Computed values

Task: estimate the LAK result for MgHfPt₂ (#225).
Answer: ΔE_f -1.08 eV atom⁻¹

Task: estimate the r2SCAN result for BAl₄PSb₄ (#160) (remark: without LO-TO splitting).
Answer: top zone-centre optical mode 542 cm⁻¹

Q: What does HSE12s give for Cs₂RbInF₄ (#10)?
A: The calculated lowest direct bandgap is 4.359 eV, the Hill-averaged shear modulus G_H is 9.43 GPa, the Young's modulus E in the Hill approximation is 25.35 GPa, the isotropic Poisson ratio (VRH) is 0.344, the longitudinal acoustic velocity (polycrystalline average) is 2.949 km s⁻¹ and the polycrystalline transverse sound velocity is 1.438 km s⁻¹.

Task: estimate the r2SCAN result for Cu₂Au₂SnPbO₄ (#5).
Answer: frequency of the lowest Γ-point optical mode (negative values denote imaginary frequencies) 27.54 cm⁻¹

Task: estimate the HISS result for TiNbN (#129).
Answer: calculated E_gap 0.00 eV

Task: estimate the LDA result for TiSi (#123) (constrained to the TiAl lattice).
Answer: density of states within about 0.2 eV of the Fermi energy 0.540 states/eV per atom

Task: estimate the r2SCAN result for Fe₅Ga (#65) (biaxial ε_∥ = +1.6%, (001) plane).
Answer: lattice parameter along the a axis 4.045 Å, cell length b 12.09 Å, unit-cell parameter c 2.989 Å, ρ 7.928 g cm⁻³, mean distance to the closest neighbouring atom 2.490 Å and minimum first-shell distance around Ga 2.515 Å

Q: What does MACE-MPA-0 (machine-learned potential) give for Nb₈AsP₇ (#35)?
A: The incompressibility is 203 GPa.

Measurements on SrBr2 (P4/n) find a volume of 32.22 Å³/atom (diffraction).
Task: estimate the BEEF-vdW result for beta-SrBr2 (Fm-3m).
Answer: average volume per atom 35.5 Å3/atom

Task: estimate the r2SCAN result for Fr₂AgYBr₂Cl₄ (#139).
Answer: frequency of the lowest Γ-point optical mode (negative values denote imaginary frequencies) 22.51 cm⁻¹, mean electronic dielectric constant ε_∞ 3.164, n_∞ (orientational average) 1.779 and n_e − n_o 0.041

Task: estimate the PBEsol0 result for HfSSe (P3m1) (at 2 GPa).
Answer: calculated E_gap 1.57 eV

Task: estimate the HSEsol+SOC result for Li₃ReO₄ (#121).
Answer: calculated lowest direct bandgap 2.048 eV

Task: estimate the r2SCANh result for Pb2Sn2HgTe5 (Cm).
Answer: average volume per atom 33.7 Å3/atom

Task: estimate the PET-OMat-S (machine-learned potential) result for CaLuRh₂ (#123) (remark: without LO-TO splitting).
Answer: top zone-centre optical mode 220 cm⁻¹

Q: What does PET-OMat-S (machine-learned potential) give for TaRhCu₄ (#216)?
A: The average volume per atom is 12.9 Å3/atom.

Task: estimate the r2SCAN result for Sc3S2 (R-3m) (+1.2% uniaxial strain along [0001]).
Answer: phonon-limited basal-plane resistivity at 300 K 105.3 uOhm cm, phonon resistivity ρ_ph parallel to c at T = 300 K 67.03 uOhm cm, electron-phonon coupling constant λ 0.440 and electron mean free path λ (300 K) 2.827 nm

Q: What does HSE06 give for TiRuCN (#166)?
A: The density of states within about 0.2 eV of the Fermi energy is 0.138 states/eV per atom.

Q: What does SevenNet-l3i5 (machine-learned potential) give for CaZn₃SeTe₃ (#160) (under 4 GPa pressure)?
A: The average volume per atom is 28.7 Å3/atom.

Q: What does r2SCAN give for MoPtCu (#187)?
A: The density of states within about 0.2 eV of the Fermi energy is 0.418 states/eV per atom, the mean Fermi velocity ⟨v_F⟩ is 5.109 10⁵ m/s, the free-carrier plasma energy averaged over all directions is 5.015 eV, the intraband plasma energy for polarisation parallel to the basal plane is 3.727 eV, the free-carrier plasma energy in the c direction is 6.903 eV and the ρ_0λ averaged over transport directions is 12.54 10⁻¹⁶ Ω m².

Task: estimate the PET-OMAD-S (machine-learned potential) result for Hf3Ta2NbC6 (P-3m1).
Answer: average volume per atom 11.5 Å3/atom

Q: What does PBEsol give for La₂CrMoO₈ (#5) (+3% strain along [001], no Poisson relaxation)?
A: The frequency of the lowest Γ-point optical mode (negative values denote imaginary frequencies) is -28.26 cm⁻¹.

Task: estimate the HSE06 result for MgScCuSn (#216).
Answer: Hill-averaged shear modulus G_H 30.47 GPa, Young's modulus E in the Hill approximation 79.88 GPa, C11 94.96 GPa, C12 57.98 GPa, C44 42.59 GPa and isotropic Poisson ratio (VRH) 0.311

Q: What does r2SCAN give for Ca₄MgTe₄S (#71)?
A: The hole effective mass (harmonic mean over directions) is 0.624 m₀ and the maximum phonon frequency at Γ (simulation cell) is 268.3 cm⁻¹.

Q: What does r2SCAN+rVV10 give for V6Mo3TiCr2 (Immm)?
A: The density of states within about 0.4 eV of the Fermi energy is 1.106 states/eV per atom and the enthalpy of mixing ΔH_mix from the Fm-3m end members V₂MoCr and V₂MoTi is 4.424 meV atom⁻¹.